{"formula": "BeHg₃S₄", "sg": "I4̄2m", "case": "+0.5% isotropic strain within the (001) plane", "xc": "DFT (PBEsol)", "elastic strain energy [meV atom⁻¹]": 0.223, "average in-plane stress (tensile positive) [GPa]": 0.326}
{"formula": "KN₉Na₂", "sg": "C2/m", "xc": "DFT (r2SCAN)", "heat of formation [eV atom⁻¹]": -0.14}
{"formula": "Al₆AsP₅", "sg": "P3m1", "case": "P = 1.5 GPa", "xc": "DFT (r2SCAN)", "frequency of the lowest Γ-point optical mode (negative values denote imaginary frequencies) [1/cm]": 59.57, "lattice thermal conductivity at 300 K, averaged over x, y and z [W m⁻¹ K⁻¹]": 60.09, "κL perpendicular to c at 300 K [W m⁻¹ K⁻¹]": 73.13, "directionally averaged lattice thermal conductivity at 300 K without isotope scattering [W m⁻¹ K⁻¹]": 60.09}
{"formula": "TaV3C4", "sg": "Pm-3m", "xc": "WC", "density of states within about 0.2 eV of the Fermi energy [states/eV per atom]": 0.537}
{"formula": "Pb2TiSe2S2", "sg": "Fmm2", "xc": "hybrid DFT (HSE06)", "atomic volume [Å³/atom]": 30.8}
{"formula": "Li2TiF6", "sg": "P-31m", "xc": "rev-vdW-DF2", "atomic volume [Å³/atom]": 10.4, "expt.": "Li2TiF6 (P42/mnm): volume = 10.64 Å³/atom (diffraction)"}
{"formula": "AgP₂", "sg": "P2₁/c", "case": "+1% isotropic strain within the (100) plane", "xc": "GW (G0W0@r²SCAN)", "theoretical direct band gap [eV]": 1.205}
{"formula": "AuGa₆La", "sg": "P4/mmm", "case": "P = 15 GPa", "xc": "DFT (PBEsol)", "atomic volume [Å³/atom]": 16.9}
{"formula": "Ba₂CaO₃S₃Zn₃", "sg": "R3", "xc": "r²SCAN+D3(BJ)-ATM", "harmonic average of the effective mass of holes over crystal directions [m_e]": 0.535, "highest Γ-point phonon frequency of the simulation cell [1/cm]": 550.1, "E_mix (ref. BaZnOS and CaZnOS, both P3m1) [meV atom⁻¹]": -5.347}
{"formula": "GeNiTi", "sg": "Pnma", "case": "+0.75% isotropic strain within the (001) plane", "xc": "HISS", "atomic volume [Å³/atom]": 13.5}
{"formula": "AlPt", "sg": "Pm-3m", "case": "on the lattice of ScPt", "xc": "DFT (PBEsol)", "bulk modulus K [GPa]": 69}
{"formula": "Al₇Ba₂Ga", "sg": "P4̄m2", "xc": "WC", "remark": "doubtful", "density of states within about 0.2 eV of the Fermi energy [states/eV per atom]": 0.249}
{"formula": "Pt₂Rh", "sg": "I4/mmm", "xc": "optB88-vdW", "density of states within about 0.2 eV of the Fermi energy [states/eV per atom]": 2.023, "Fermi-surface average of vF [10⁵ m/s]": 3.428}
{"formula": "MgSe₄Zn₃", "sg": "Pmm2", "xc": "DFT (PBEsol)", "bulk modulus K [GPa]": 60}
{"formula": "Ge₂LaMnPd", "sg": "I4̄m2", "case": "P = 5 GPa", "xc": "BEEF-vdW", "atomic volume [Å³/atom]": 18.9}
{"formula": "alpha-CuGaO₂", "xc": "DFT (PBEsol)", "heat of formation [eV atom⁻¹]": -1.41}
{"formula": "Al₂NbPt", "sg": "P4/mmm", "case": "+0.75% [001] uniaxial strain", "xc": "HISS", "remark": "without LO-TO splitting", "highest-frequency Γ mode without LO–TO splitting [1/cm]": 350}
{"formula": "As₂BiGaIn₃Sb", "sg": "Cm", "xc": "DFT (PBEsol)", "atomic volume [Å³/atom]": 30.5}
{"formula": "Ta2Pd", "sg": "P4/nmm", "xc": "DFT (r2SCAN)", "density of states within about 0.2 eV of the Fermi energy [states/eV per atom]": 0.784}
{"formula": "HgTlAlSeTe3", "sg": "P1", "xc": "PET-OMAD-S (machine-learned potential)", "bulk modulus K [GPa]": 27}
{"formula": "Bi₂FeLa₆Ru", "sg": "R3m", "xc": "DFT (PBEsol)", "theoretical VBM–CBM gap [eV]": 0.00}
{"formula": "InMg₇", "sg": "Fm3̄m", "xc": "PET-MAD-S 1.6 (machine-learned potential)", "frequency of the lowest Γ-point optical mode (negative values denote imaginary frequencies) [1/cm]": 94.17}
{"formula": "3R-NbSe2", "sg": "R3m", "xc": "r²SCAN+D3(BJ)", "density of states within about 0.2 eV of the Fermi energy [states/eV per atom]": 0.917, "Fermi-surface average of vF [10⁵ m/s]": 2.353}
{"formula": "Ga2Al3As5", "sg": "Imm2", "xc": "PET-OMAD-S (machine-learned potential)", "bulk modulus K [GPa]": 66}